Calculated properties

When rosiaite-type O6Sb2Sr (-1% strain applied along the [0001] axis) is calculated with DFT (PBEsol), the a-axis length is 5.313 Å, the cell length c is 5.325 Å, the ρ is 5.448 g/cm^3, the mean NN distance is 2.065 Å, the minimum first-shell coordination distance d_min of O is 2.006 Å and the longest O bond length in the first coordination shell is 2.006 Å. Measurements on unstrained O6Sb2Sr (P-31m) find a = 5.272, c = 5.366 Å (294 K, diffraction).
We ran r2SCAN meta-GGA on BGa2N4Sc in P3m1 and found that its a-axis length is 3.141 Å, its cell length c is 10.14 Å, its ρ is 4.817 g/cm^3 and its mean NN distance is 1.817 Å.
We ran DFT (PBEsol) on Zr2CN in R-3m (+1% biaxial strain in the (0001) plane) and found that its a-axis length is 3.296 Å, its cell length c is 15.90 Å, its ρ is 6.942 g/cm^3, its mean NN distance is 2.316 Å, its minimum first-shell coordination distance d_min of N is 2.324 Å and its longest N bond length in the first coordination shell is 2.324 Å.
We ran PBE+D3(BJ) on Te2W in Pmn2_1 and found that its a-axis length is 3.483 Å, its lattice constant b is 6.264 Å, its cell length c is 13.64 Å, its ρ is 9.799 g/cm^3, its mean NN distance is 2.746 Å and its minimum first-shell coordination distance d_min of Te is 2.712 Å. In the lab, Te2W (Pmn21) shows a = 3.496, b = 6.282, c = 14.073 Å (orthorhombic Td, earlier experimental lattice parameter, on the paper's own axes) and a density of 9.43 g/cm³ (orthorhombic, 298 K).
We ran DFT (PBEsol) on CdSnPAs in R3m (-1.6% uniaxial strain along [0001]) and found that its a-axis length is 4.266 Å, its cell length c is 20.28 Å, its ρ is 5.253 g/cm^3, its mean NN distance is 2.557 Å, its minimum first-shell coordination distance d_min of P is 2.583 Å and its longest P bond length in the first coordination shell is 2.646 Å.
We ran r2SCAN meta-GGA on Cd2OS in P4/mmm and found that its a-axis length is 3.650 Å, its cell length c is 5.034 Å, its ρ is 6.756 g/cm^3, its mean NN distance is 2.517 Å, its minimum first-shell coordination distance d_min of O is 2.517 Å and its longest O bond length in the first coordination shell is 2.581 Å.
We ran DFT-LDA on B2FeNi in Amm2 and found that its a-axis length is 3.002 Å, its lattice constant b is 2.807 Å, its cell length c is 7.182 Å, its ρ is 7.473 g/cm^3, its mean NN distance is 1.940 Å and its minimum first-shell coordination distance d_min of B is 1.826 Å.
We ran DFT (PBEsol) on Na2HgSn in F-43m and found that its a-axis length is 7.205 Å, its ρ is 6.487 g/cm^3 and its mean NN distance is 3.120 Å.
We ran DFT (PBE) on GaLiS2 in P3m1 and found that its a-axis length is 3.911 Å, its cell length c is 19.39 Å, its ρ is 2.730 g/cm^3 and its mean NN distance is 2.300 Å. Measurements on GaLiS2 (Pna21) find a density of 2.94 g/cm³ (calculated X-ray density).
We ran DFT (PBE) on Co2MnPd in P4mm and found that its a-axis length is 2.789 Å, its cell length c is 13.10 Å, its ρ is 9.105 g/cm^3 and its mean NN distance is 2.518 Å.
We ran DFT (PBEsol) on ordered Ge0.75Si0.25 in C2/m (-3% equibiaxial strain in (001)) and found that its a-axis length is 14.31 Å, its lattice constant b is 3.841 Å, its cell length c is 6.902 Å, its ρ is 4.800 g/cm^3, its mean NN distance is 2.386 Å and its minimum first-shell coordination distance d_min of Si is 2.342 Å.
We ran PBE+D3(BJ) on ordered In0.5Ga0.5S in R3m (-1% equibiaxial strain in (0001)) and found that its a-axis length is 3.686 Å, its cell length c is 23.77 Å, its ρ is 4.431 g/cm^3, its mean NN distance is 2.432 Å, its minimum first-shell coordination distance d_min of Ga is 2.369 Å and its longest Ga bond length in the first coordination shell is 2.624 Å.
When Bi2NiRu in P-3m1 (+1.6% equibiaxial strain in (0001)) is calculated with DFT (PBE), the a-axis length is 4.226 Å, the cell length c is 5.422 Å, the ρ is 11.44 g/cm^3, the mean NN distance is 2.749 Å, the minimum first-shell coordination distance d_min of Ru is 2.711 Å and the longest Ru bond length in the first coordination shell is 2.797 Å.
We ran DFT (PBE) on CHfNTi in R3m and found that its a-axis length is 3.154 Å, its cell length c is 15.40 Å, its ρ is 9.477 g/cm^3, its mean NN distance is 2.208 Å, its minimum first-shell coordination distance d_min of Ti is 2.178 Å and its longest Ti bond length in the first coordination shell is 2.218 Å.
When ordered SnS0.5Se0.5 in R-3m is calculated with DFT (PBEsol), the a-axis length is 4.136 Å, the cell length c is 20.24 Å, the ρ is 5.789 g/cm^3, the mean NN distance is 2.904 Å, the minimum first-shell coordination distance d_min of S is 2.883 Å and the longest S bond length in the first coordination shell is 2.883 Å.
When GeS in R3m is calculated with DFT-LDA, the a-axis length is 3.736 Å, the cell length c is 9.364 Å, the ρ is 4.607 g/cm^3, the mean NN distance is 2.546 Å, the minimum first-shell coordination distance d_min of S is 2.546 Å and the longest S bond length in the first coordination shell is 2.789 Å. Measurements on GeS (amorphous) find a density of 3.31 g/cm³ (red-brown form, specific gravity).